Compound & Symmetry & measured & Theory & Result \\
\hline
CoVO$_4$(010) surface & Cc & - & r²SCAN+U & anion-site hydrogen adsorption energy ΔE$_{ads}$ -1.60 eV \\
YTa$_3$O$_9$ & Pmc2$_1$ & - & hybrid DFT (HSE06) & theoretical electronic band gap E$_g$ with SOC included 4.63 eV \\
YCu$_6$Al$_6$ & Immm & - & DFT (r2SCAN) & bulk modulus K 124 GPa \\
Sc$_8$Se$_3$S$_4$(20$\bar{1}$) surface & C2/m & - & DFT (r2SCAN) & γ$_{surf}$ 0.63 J/m2 \\
thallium magnesium fluoride & Fd$\bar{3}$m & - & hybrid DFT (HSE06) & theoretical smallest direct gap 1.86 eV \\
Ca15NiO16 & Immm & - & r²SCAN0 & theoretical band-gap energy 6.58 eV \\
LaAlTeO$_6$ & P$\bar{3}$1c & - & r²SCAN+rVV10 & enthalpy of formation -2.64 eV per atom \\
KCuZrS3 & Cmcm & band gap = 1.4 eV (powder, diffuse reflectance), optical gap = 1.4 eV (at an unstated temperature, by diffuse reflectance, on a powder) & hybrid DFT (HSE06) & theoretical smallest direct gap 1.54 eV; theoretical electronic band gap E$_g$ with SOC included 1.54 eV; density 3.69 g cm⁻³; E$_{hull}$ (compound itself excluded from the hull) -64 meV per atom \\